DFT results

At the PBEsol level, MgGeCSe (R3m) shows a lattice constant a of 3.737 Å, a lattice constant c of 19.25 Å, a density of 4.022 g/cm³ and a mean distance to the nearest neighbour of 2.088 Å. According to PBEsol, Cs2Sn4Cl5Br5 (Cm) has an electron effective mass of 0.63 m_e. At the vdW-DF2 level, tetragonal ZnSnO2 (No. 99) (remark: doubtful) shows a hole mass (harmonic mean over directions) of 1.486 m_e. According to PBE, orthorhombic InNbO4 (No. 65) has a hole mass (harmonic mean over directions) of 1.975 m_e. According to r2SCAN, rhombohedral Cd3FeCoO6 (No. 167) has a computed gap between filled and empty bands at the mesh's k-points, which can be wider than the band gap (0 if under 0.1 eV) of 0.48 eV. At the revPBE level, trigonal PbCd2SSe2 (No. 164) shows a volume of 25.3 Å³/atom. According to PBEsol, monoclinic HgZn5S4Se2 (No. 8) (+1.5% (001) biaxial strain) has a computed smallest direct gap of 0.797 eV. According to r2SCAN+rVV10, In2AlAs3 (P3m1) has a volume of 26.3 Å³/atom. At the PBE+SOC level, rhombohedral ordered In1.5Ga0.5O3 (No. 146) shows a computed smallest direct gap of 1.513 eV. At the CHGNet 0.3.0+D3(BJ) (machine-learned potential) level, ε-InSe (+2% (0001) biaxial strain) shows an energy relative to the unstrained cell of 2.534 meV/atom and a mean in-plane stress, positive in tension of 0.586 GPa. At the PBE level, orthorhombic Al3GaSb2As2 (No. 42) (+0.8% (001) biaxial strain) shows a lattice constant a of 8.519 Å, a lattice constant b of 8.534 Å, a lattice constant c of 11.89 Å, a density of 4.179 g/cm³, a mean distance to the nearest neighbour of 2.566 Å and a shortest distance from As to its first shell of neighbours of 2.532 Å. At the PBEsol level, tetragonal Fe2Co2PdNi (No. 123) shows a magnetic moment of 1.67 μB/atom. According to PBE+U, orthorhombic GdNi10Si2 (No. 71) has a largest spin moment on one atom of 6.890 μB. According to GFN1-xTB (tight binding), AlAs (-3% (001) biaxial strain) has a volume of 21.1 Å³/atom. When unstrained AlAs (F-43m) is measured, the volume is 22.67 Å³/atom (diffraction). At the PBEsol level, tetragonal La2PdZn (No. 123) shows a formation energy of -0.48 eV/atom. According to BLYP, ScGe (Cmcm) (-0.5% biaxial strain in the (100) plane) has a computed band gap of 0.00 eV. According to PBEsol, rhombohedral Ag5PBr2 (No. 166) has a volume of 21.6 Å³/atom. According to HSE06, Li4Cl3Br (R-3m) (at 8 GPa) has a computed band gap of 6.80 eV. According to vdW-DF-C09, TaNbC2 (P-6m2) has a formation energy of -0.48 eV/atom. At the PBE level, tetragonal BaSrHf2O6 (No. 123) (-0.5% strain applied along the [001] axis) shows a computed smallest direct gap of 3.916 eV. At the WC level, WMoP2I2 (P-6m2) shows a density of states within about 0.2 eV of the Fermi level of 0.646 states/eV per atom. At the PBEsol level, orthorhombic IrCo3 (No. 65) (+3% (001) biaxial strain) shows a longest distance from Ir to its first shell of neighbours of 2.608 Å and a strain normal to the (001) plane of -1.629 %. According to PBEsol, rhombohedral Hf2ZrV2O10 (No. 160) (remark: doubtful: two programs disagree under PBEsol) has a magnetic moment of 0.13 μB/atom. According to WC, rhombohedral ordered Mg0.5Zn0.5O (No. 166) has a computed band gap of 2.63 eV. When Mg0.5Zn0.5O (alloy) is measured, the band gap is 4.5 eV (film, metastable solid solution).